hexagonal SnSbF in No. 187
functional: DFT (LDA)
remark: doubtful
⟨v_F⟩: 6.992 10⁵ m/s

monoclinic La₄O₄SSe in No. 10, +3.6% biaxial strain in the (001) plane
functional: DFT (PBEsol)
maximum distance from Se to its first-shell neighbors: 3.163 Å
relative change in the (001) interplanar spacing: -3.144 %

monoclinic aluminum orthotantalate (AlTaO₄) in No. 4
functional: DFT (LDA)
electron effective mass: 2.22 mₑ

CsCl-type YIr
functional: PET-OMAD-S (machine-learned potential)
average volume per atom: 19.4 Å3/atom
experiment: volume 19.65 Å³/atom (diffraction)

tetragonal Sr₃HfZr₂O₉ in No. 123
functional: DFT (PBE)
remark: doubtful
harmonic average of the effective mass of holes over crystal directions: 1.281 mₑ

trigonal WMoSe₃Te in No. 156, -0.8% uniaxial strain along [0001]
functional: DFT (LDA)
calculated bandgap: 0.58 eV

orthorhombic BaPbTi₂O₆ in No. 25, +2% uniaxial strain along [001]
functional: DFT (PBEsol)
remark: doubtful
harmonic average of the effective mass of holes over crystal directions: 0.886 mₑ

orthorhombic LiH₂OCl in No. 63, -0.75% biaxial strain in the (100) plane
functional: DFT (PBE)
electron effective mass: 0.47 mₑ

hexagonal Ti₂Co₂GeSi in No. 174
functional: DFT (PBEsol)
average volume per atom: 12.9 Å3/atom

Sn2Ge2SSe3 in Pm
functional: r2SCAN+rVV10
calculated bandgap: 0.71 eV

tetragonal In₃GaP₄ in No. 115, -1.6% biaxial strain in the (001) plane
functional: r2SCAN+D3(BJ)
calculated direct band gap: 1.048 eV
experiment: In0.75Ga0.25P (P63mc): band gap 1.6 eV (nanostructure, 10 K, photoluminescence assigned to band-to-band emission)

anatase-type SnO2 in I41/amd, +1.2% biaxial strain in the (001) plane
functional: DFT (r2SCAN)
average volume per atom: 13.8 Å3/atom
experiment: unstrained SnO2 (P42/mnm): volume 11.92 Å³/atom (diffraction)

orthorhombic Pt₅PdGe₂Si in No. 38
functional: PET-OMat-S (machine-learned potential)
lowest Γ-point phonon frequency excluding acoustic modes (imaginary reported as negative): 43.59 cm^-1

trigonal Co₃Ni₄Si₄ in No. 156, on the lattice of Co3Ni4Ge4
functional: DFT (PBEsol)
average distance from each atom to its closest neighbor: 2.332 Å
mean first-shell distance ⟨R⟩ for the Si site: 2.486 Å

FeCoGeSi in P21
functional: PET-OMat-S (machine-learned potential)
K_0: 177 GPa

antiperovskite Co₃SnC
functional: DFT (PBEsol)
net magnetic moment μ: 0.28 μ_B/atom

SnPbGe2 in Pmm2, -0.8% biaxial strain in the (100) plane
functional: DFT (PBEsol)
remark: without LO-TO splitting
maximum zone-center phonon frequency (no LO-TO splitting): 220 cm^-1

olivine lithium manganese(II) phosphate
functional: PBE+U
maximum site-projected spin moment: 4.553 Bohr magnetons
experiment: ordered moment 4.29 μB (olivine, for Mn)

monoclinic ZrSnS₄ in No. 10, +1% uniaxial strain along [001]
functional: PBE+D3(BJ)
unit cell dimension a: 5.703 Å
b-axis length: 3.635 Å
unit-cell parameter c: 6.475 Å
volumetric mass density: 4.185 g/cm³
average distance from each atom to its closest neighbor: 2.556 Å
distance from sulfur to the closest atom in its first coordination shell: 2.554 Å

hexagonal diamond elemental silicon
functional: hybrid DFT (HSE06)
calculated bandgap: 1.33 eV
experiment: band gap 1.2 eV (4-layer polytype, optical transmission)

monoclinic Ge₇C in No. 12
functional: PET-OMAD-S (machine-learned potential)
elastic-constant Debye temperature T_D: 358.8 K

Ga3PAs2 in Imm2
functional: GFN1-xTB (tight binding)
elastic-constant Debye temperature T_D: 304.8 K

cubic YAg₃ in No. 225
functional: DFT (PBE)
average volume per atom: 20.8 Å3/atom

CuCrS2 in R-3m, -2% uniaxial strain along [0001]
functional: MACE-MPA-0 (machine-learned potential)
average volume per atom: 18.6 Å3/atom
experiment: unstrained CuCrS2 (R3m): volume 16.20 Å³/atom (4 K, diffraction)

CsGaTe2 in C2/c, -3% biaxial strain in the (010) plane, other dimensions held
functional: PET-MAD-S 1.6 (machine-learned potential)
strain energy: 10.84 meV per atom
mean biaxial stress (tension positive): -1.566 GPa

MoSSe, sheet, +1.5% biaxial strain in its plane
functional: SCAN
ionisation energy: 5.81 eV

tetragonal NaKNiF₄ in No. 107, -2.4% biaxial strain in the (001) plane
functional: DFT (PBEsol)
average volume per atom: 13.4 Å3/atom

Mn3Co3Sn2 in P-4m2, -2.4% biaxial strain in the (001) plane
functional: DFT (PBEsol)
electronic density of states near the Fermi level (within about 0.2 eV): 1.163 states/eV per atom
electron spin polarization in an energy window around E_F: -38.68 %
maximum site-projected spin moment: 2.943 Bohr magnetons
strain energy: 10.47 meV per atom
mean biaxial stress (tension positive): -5.130 GPa

MoSeO4 in Cmmm
functional: DFT (PBEsol)
remark: not the ground state
net magnetic moment μ: 0.19 μ_B/atom

rhombohedral In₅Al₂P₂As₅ in No. 160, -1% uniaxial strain along [0001]
functional: DFT (PBEsol)
calculated direct band gap: 0.258 eV

orthorhombic TiWO₅ in No. 38, +3.6% biaxial strain in the (001) plane, other dimensions held
functional: PET-OMat-S (machine-learned potential)
strain energy: 53.20 meV per atom
mean biaxial stress (tension positive): 15.96 GPa

rhombohedral Ni₄Zn in No. 166, -1.6% uniaxial strain along [0001]
functional: DFT (PBE)
unit cell dimension a: 2.549 Å
unit-cell parameter c: 30.08 Å
volumetric mass density: 8.838 g/cm³
average distance from each atom to its closest neighbor: 2.475 Å
distance from zinc to the closest atom in its first coordination shell: 2.521 Å
maximum distance from Zn to its first-shell neighbors: 2.549 Å